Formula & Space group & System & Theory & Volume [Å³ per atom] & experimental value \\
\hline
half-Heusler CoNbSb & - & - & DFT (LDA) & 17 & - \\
Mn-Fe-Ni compound Mn2FeNi & Pmm2, no. 25 & - & DFT-r2SCAN & 10 & - \\
ZnAlAsS & R3m, no. 160 & ε_biax = +1% in the (10-10) plane & DFT-PBEsol & 21 & - \\
Sn3InO & Pm-3m & -2% biaxial strain in the (001) plane & DFT-r2SCAN & 23 & - \\
In2Al2N3As & Pm, no. 6 & - & DFT-r2SCAN & 15 & - \\
Pb4SSe2Te & R3m, no. 160 & ε_biax = +3% in the (11-20) plane & vdW-DF-C09 & 31 & - \\
AgCu2SbTe4 & I-42m & at 4 GPa & DFT-PBEsol & 27 & - \\
lutetium lithium gallium sulfide LuLi2GaS4 & I-4, no. 82 & - & PET-MAD-S 1.6 (machine-learned potential) & 22 & - \\
Al2B2PAs3 & Cm, no. 8 & - & MACE-MPA-0+D3(BJ) (machine-learned potential) & 17 & - \\
lanthanum iron aluminum carbide La2Fe2Al2C & C2/m, no. 12 & ε_biax = +1.6% in the (001) plane & DFT-r2SCAN & 20 & - \\
InGa2Al3As4Sb2 & Cm, no. 8 & - & DFT-HSE06 & 26 & - \\
Sr-Sn compound SrSn5 & P6/mmm, no. 191 & - & PET-OMAD-S (machine-learned potential) & 28 & - \\
BaSrTe2 & R3m & - & DFT-r2SCAN & 41 & - \\
magnesium cadmium sulfide MgCdS2 & R3m, no. 160 & - & PET-OMAD-S (machine-learned potential) & 24 & - \\
Al7P5As2 & R3m, no. 160 & - & DFT-PBEsol & 21 & - \\
rutile SnO2 & - & ε_biax = +0.75% in the (100) plane & DFT-PBEsol & 12 & unstrained SnO2 (P42/mnm): volume 11.91 Å³/atom (diffraction) \\
La-Pd-Sn compound LaPdSn & P-6m2, no. 187 & - & r2SCAN+SOC & 25 & - \\
lutetium silver gallium sulfide LuAg2GaS4 & I-4, no. 82 & - & HSE12s & 24 & - \\
tungsten germanide WGe2 & I4/mmm, no. 139 & uniaxially strained by -0.5% along [110] & DFT-PBEsol & 15 & - \\
CoPdPt2Ni4Ge2Si2 & I4mm, no. 107 & - & DFT-PBEsol & 13 & - \\
rocksalt SrO & - & at 8 GPa & PET-OMat-S (machine-learned potential) & 16 & SrO (Fm-3m) at ambient pressure: volume 17.19 Å³/atom (298 K, diffraction) \\
CsRb2Au3Bi2 & R-3m & - & DFT-PBEsol & 34 & - \\
vanadium ruthenium silicide VRuSi & I4mm, no. 107 & - & r2SCAN+D3(BJ)-ATM & 13 & - \\
Sn5GeSi3C & Cm, no. 8 & at 1 GPa & optB88-vdW & 26 & - \\